Simulation summary

Task: estimate the r2SCAN+U result for Tl2MnPdCl6 in #5.
Answer: max. atomic moment 4.39 μB, saturation magnetic polarisation J_s 0.00 T and energy of the lowest non-ferromagnetic order relative to the ferromagnetic state -93 meV per magnetic atom

Task: estimate the r2SCAN result for SrLaZnTaO6 in F-43m.
Answer: net magnetization 0.00 μ_B/atom

Measurements on Fe3O4 (magnetite, α, Fd-3m) find a formation enthalpy of -1118.4 kJ/mol (298 K).
Q: What does HSE06 give for Fe3O4 (ferrosoferric oxide) in #12?
A: The E_form is -1.71 eV/atom.

Measurements on CaO2H2 (P-3m1) find a volume of 10.96 Å³/atom (diffraction).
Q: What does PBE give for CaO2H2 in P63mc?
A: The volume is 10.4 Å3/atom.

Q: What does r2SCAN+U give for CuVF5 in #15?
A: The volume is 12.4 Å3/atom.

Q: What does HSE06 give for TlCoMn3O8 in #166?
A: The calculated band gap is 2.89 eV.

Task: estimate the r2SCAN result for BaIr2Zn in #166 (remark: the magnetic order is undecided).
Answer: max. atomic moment 0.13 μB, saturation magnetic polarisation J_s 0.04 T, unsigned degree of spin polarisation at E_F 44 % and energy of the lowest non-ferromagnetic order relative to the ferromagnetic state 1 meV per magnetic atom

Task: estimate the r2SCAN+rVV10 result for KTa2Se6 in #71.
Answer: volume 23.1 Å3/atom

Task: estimate the G0W0@r2SCAN (with r2SCAN's spin-orbit coupling added) result for BaSrI4 in P4/mmm.
Answer: minimum vertical band gap from one-shot GW with spin-orbit coupling 5.13 eV and calculated minimum direct gap minus fundamental gap from G0W0 with spin-orbit coupling 0.00 eV

Task: estimate the r2SCAN+U result for MoPO4 in P4122.
Answer: net magnetization 0.00 μ_B/atom

Q: What does r2SCAN give for B2 ScPt?
A: The density ρ is 11.25 g cm⁻³, the energy of cohesion is 6.16 eV/atom and the electronic density of states at the Fermi level N(E_F) is 0.54 per eV per atom.

Q: What does r2SCAN+rVV10 give for TlAuS2 in #14?
A: The G is 12 GPa and the Young's modulus (Y) is 32 GPa.